With DFT-LDA, we obtain for Ge2Te3 (P-31m) (+1% uniaxial strain along [0001]) an average DOS within approximately ±0.2 eV of the Fermi level of 0.416 states/eV per atom. With r2SCAN meta-GGA, we obtain for Mn2FeCoNi2 (P3m1) (+3% [11-20]/[1-100] shear strain) a net spin moment of 2.3 μB/atom. With GGA-PBEsol, we obtain for MgLaCu2Sb2 (P-3m1) a volume of 21 Å3/atom. With vdW-DF-cx, we obtain for chalcopyrite silver thioaluminate (at 1 gigapascals) a volume of 21 Å3/atom. Experiment gives AgAlS2 (I-42d) at ambient pressure a volume of 20.80 Å³/atom (diffraction). Calculations on zinc telluride (Pnma) (at 1 gigapascals) with GGA-PBEsol yield a direction-averaged hole mass m_h (harmonic mean) of 0.244 m_0. In the lab, ZnTe (zincblende, F-43m) at ambient pressure shows a hole mass of 0.65 m_e (300 K). Calculations on Sc4Ag2AuAl (R-3m) with HSE06 hybrid DFT yield a bulk elastic modulus of 91 GPa. Calculations on GaBiSe2 (R-3m) with DFT-LDA yield a calculated E_gap of 0.0 eV. With HSE06 hybrid DFT, we obtain for CsHg2TlTe4 (I222) an effective mass of electrons of 0.36 m_0. With r2SCAN+rVV10, we obtain for elemental fluorine (Fmmm) (at 4 gigapascals) (remark: doubtful) a direction-averaged hole mass m_h (harmonic mean) of 2.713 m_0. Calculations on rhombohedral graphite (C) (R-3m) (+2.4% uniaxial strain along [1-100]) with r2SCAN+rVV10 yield a ΔE vs. the undeformed cell of 16.00 meV/atom and an axial stress under uniaxial loading (tensile positive) of 24.35 GPa. With GGA-PBEsol, we obtain for Ba2RuPbS6 (P4/mmm) (at 1 gigapascals) (remark: doubtful) a spin polarisation in the vicinity of the Fermi level of -40.57 %. With DFT-LDA, we obtain for InB2N3 (P6_3/m) (at 2 gigapascals) an effective mass of electrons of 0.26 m_0.